Simulation summary

* CrB-type YGe [Cmcm], -1.2% uniaxial strain along [100]: hybrid DFT (HSE06) lowest optical phonon at the zone centre (negative if imaginary) 111.5 cm⁻¹
* ordered Ba0.5Sr0.5Au [P4/mmm, no. 123]: AM05 (remark: doubtful) mean Fermi velocity 4.638 10⁵ m/s
* ordered BaZn2CdAl0.5Ga0.5 [Amm2, no. 38]: DFT (r2SCAN) (remark: without LO-TO splitting) highest zone-center phonon frequency 221 cm-1
* HfTiCN [R3m], at 7.5 GPa: hybrid DFT (HSE06) density of states within about 0.2 eV of the Fermi level 0.222 states/eV per atom, mean Fermi velocity 8.637 10⁵ m/s
* pseudowollastonite-type strontium metasilicate, +2.4% equibiaxial strain in (001): DFT-LDA computed band gap 4.47 eV
* MoCu2Al [P63/mmc, no. 194]: DFT (r2SCAN) volume 13.7 Å³/atom
* SrYSi4 [I-4m2, no. 119]: hybrid DFT (HSE06) formation energy -0.45 eV/atom
* Sn7Se5Te2 [R-3m, no. 166], shear strain of +2.25% between the [11-20] and [0001] directions: DFT (PBEsol) lowest optical phonon at the zone centre (negative if imaginary) 13.65 cm⁻¹
* ordered Mg0.5Cd0.5O [R-3m, no. 166]: GLLB-SC computed smallest direct gap 3.616 eV
* Y2ScZn [P4mm]: PET-OMat-S (machine-learned potential) elastic constant C44 35.93 GPa, Poisson's ratio (Hill average) 0.256, longitudinal speed of sound in a polycrystal 4.280 km/s, transverse speed of sound in a polycrystal 2.452 km/s, elastic Debye temperature 274.4 K
* strontium oxide [P63/mmc, no. 194]: DFT (r2SCAN) mean electronic relative permittivity 3.618, long-wavelength refractive index (mean over directions) 1.902, birefringence (extraordinary less ordinary index) 0.035; vs measured: SrO (Fm-3m): electronic permittivity 3.31 (square of refractive index), refractive index 1.8695 (at 600 nm)
* Zr2CuAl2 [P4/mbm, no. 127]: AM05 density of states within about 0.2 eV of the Fermi level 0.497 states/eV per atom
* Sc4AgAl3 [I4/mmm]: DFT-LDA formation energy -0.44 eV/atom
* MoTiCN [P2/m, no. 10]: hybrid DFT (HSE06) formation energy -0.76 eV/atom
* Cd2ZnSeTe2 [Cm, no. 8]: DFT (r2SCAN) lowest optical phonon at the zone centre (negative if imaginary) 40.01 cm⁻¹, mean lattice thermal conductivity at 300 K 4.925 W/(m K), mean lattice thermal conductivity at 300 K with a single isotope of each element 5.004 W/(m K)
* SrLaAl2Si2 [P-3m1, no. 164]: hybrid DFT (HSE06) volume 23.8 Å³/atom
* Y2ZnSi2 [Immm, no. 71]: hybrid DFT (HSE06) volume 20.3 Å³/atom
* ordered Zr0.5Ti0.5SeS2 [Pm, no. 6]: PBEsol+DMFT computed band gap 0.48 eV
* ordered AlP0.25As0.5Sb0.25 [P-42m, no. 111]: PET-OMat-S (machine-learned potential) (remark: without LO-TO splitting) highest zone-center phonon frequency 379 cm-1
* RbMgH2F [P4/mmm, no. 123], uniaxial [110] strain of +2.25%: SOGGA11 volume 16.7 Å³/atom
* TlRbBi2S4 [C2, no. 5]: optB86b-vdW (remark: doubtful: it includes the strain energy of another functional's geometry) formation energy -0.64 eV/atom
* SrAl2TiO6 [R-3, no. 148]: DFT (PBEsol) birefringence (extraordinary less ordinary index) -0.212
* SrCaNBr [P63mc, no. 186]: DFT-LDA (remark: doubtful: it includes the strain energy of another functional's geometry) formation energy -1.67 eV/atom
* half-Heusler ZrPtSn, uniaxial [001] strain of +1.5%: WC energy relative to the unstrained cell 2.105 meV/atom, uniaxial stress, positive in tension 2.230 GPa